Task: estimate the GGA-PBE result for Al<sub>2</sub>GaInN<sub>4</sub> [Pm, #6] (+2% biaxial strain in the (001) plane).
Answer: maximum distance from In to its first-shell neighbors 2.190 Å and out-of-plane strain ε<sub>⊥</sub> for the (001) orientation -1.273 %

Task: estimate the LDA result for CuScS<sub>2</sub> [P3m1, #156] (at 6 GPa).
Answer: calculated smallest direct gap 1.449 eV
In the lab, CuScS2 (P3m1) at ambient pressure shows a smallest direct gap of 2.3 eV (optical absorption).

Task: estimate the GGA-PBEsol result for Cu [Fm-3m].
Answer: atomic volume 11.3 Å³/atom
Measurements on Cu (Fm-3m) find a volume of 11.81 Å³/atom (diffraction).

Q: What does GGA-PBE give for rock-salt InAs [Fm-3m]?
A: The atomic volume is 23.8 Å³/atom.
When InAs (F-43m) is measured, the volume is 27.79 Å³/atom (diffraction).

Q: What does GGA-PBEsol give for AlTlPAs [R3m, #160]?
A: The lowest zone-centre optic mode frequency (negative when imaginary) is 47.82 cm-1.

Task: estimate the r2SCAN+D4 result for KBr [Pm-3m].
Answer: total energy with respect to the NaCl-type structure 46.48 meV/atom

Task: estimate the LDA result for MoZrC<sub>2</sub> [R-3m, #166] (-1.2% uniaxial strain along [0001]).
Answer: atomic volume 11.0 Å³/atom

Task: estimate the r²SCAN result for MnCdSeTe [Cm, #8].
Answer: calculated band gap 0.91 eV

Task: estimate the mBJ result for ordered Cd<sub>0.5</sub>Zn<sub>0.5</sub>S [P3m1, #156] (+2.4% biaxial strain in the (10-10) plane, other dimensions held).
Answer: conduction-band effective mass 0.29 m₀

Task: estimate the LDA result for ordered Ga<sub>0.5</sub>Al<sub>0.5</sub>Bi [P3m1, #156] (-2.4% uniaxial strain along [0001]) (remark: doubtful: the k-mesh, or the interpolation on it, may be too coarse).
Answer: density of states N(E) averaged over approximately E<sub>F</sub> ± 0.2 eV 0.050 states/eV per atom

Task: estimate the GGA-PBE result for NaPO<sub>3</sub> [R-3c, #167] (+3% biaxial strain in the (0001) plane).
Answer: atomic volume 15.2 Å³/atom
Experimentally, unstrained NaPO3 (P21/c) has a volume of 13.12 Å³/atom (diffraction).

Task: estimate the PBEsol+U result for TiHfPbCaO<sub>6</sub> [P-42c, #112].
Answer: atomic volume 12.6 Å³/atom

Q: What does vdW-DF give for Pd<sub>3</sub>PtGe<sub>2</sub>V<sub>2</sub> [Pm, #6] (remark: doubtful: it includes the strain energy of another functional's geometry)?
A: The formation enthalpy is -0.14 eV/atom.

Task: estimate the GGA-PBEsol result for ordered Ga<sub>0.25</sub>Al<sub>0.75</sub>N [Cm, #8] (-2.25% biaxial strain in the (001) plane).
Answer: calculated band gap 3.61 eV
In experiments on Ga0.25Al0.75N (alloy, wurtzite, P63mc), the band gap is 5.25 eV (film, 300 K, deep-UV photoluminescence).

Q: What does MACE-MPA-0 (machine-learned potential) give for Sn<sub>2</sub>RbAs<sub>3</sub>O<sub>12</sub> [R-3, #148]?
A: The incompressibility is 48 GPa.

Q: What does GGA-PBEsol give for ordered In<sub>0.75</sub>Al<sub>0.25</sub>As [R3m, #160]?
A: The atomic volume is 26.8 Å³/atom.

Q: What does GGA-PBEsol give for Ti3TaSi8 [Cm] (+2.4% uniaxial strain along [010])?
A: The lattice parameter a is 6.979 Å, the lattice parameter b is 7.327 Å, the lattice constant c is 6.905 Å, the ρ<sub>calc</sub> is 5.339 g/cm³, the mean nearest-neighbour (NN) spacing is 2.508 Å and the smallest first-neighbour distance of tantalum is 2.608 Å.

Q: What does GGA-PBEsol give for Ga<sub>7</sub>PAs<sub>6</sub> [R3, #146]?
A: The incompressibility is 72 GPa.

Task: estimate the PBE0@PBE result for SiC3 [R3m] (+1.5% biaxial strain in the (0001) plane, other dimensions held).
Answer: calculated band gap 3.18 eV

Task: estimate the LDA result for an ultrathin sheet of ordered MoS<sub>0.5</sub>Se<sub>1.5</sub> (+3.2% uniaxial strain along a shortest lattice vector, other dimensions held) (remark: doubtful).
Answer: electron affinity 3.95 eV

Task: estimate the GFN1-xTB (tight binding) result for ordered Ga<sub>0.125</sub>Al<sub>0.875</sub>As [C2/m, #12] (remark: doubtful: it relaxed to a cell whose proportions differ from the given one's by over 8%).
Answer: atomic volume 17.1 Å³/atom

Q: What does PET-OMAD-S (machine-learned potential) give for a sheet of SnGeSe2 (remark: without LO-TO splitting)?
A: The highest-frequency Γ mode without LO–TO splitting is 213 cm-1.

Q: What does optB88-vdW give for Bi<sub>2</sub>Pt [I4/mmm, #139]?
A: The atomic volume is 26.8 Å³/atom.
In experiments on Bi2Pt (Pa-3), the volume is 25.08 Å³/atom (diffraction).

Task: estimate the r²SCAN result for ordered CdS<sub>0.5</sub>Se<sub>0.5</sub> [P-4m2, #115].
Answer: calculated smallest direct gap 1.152 eV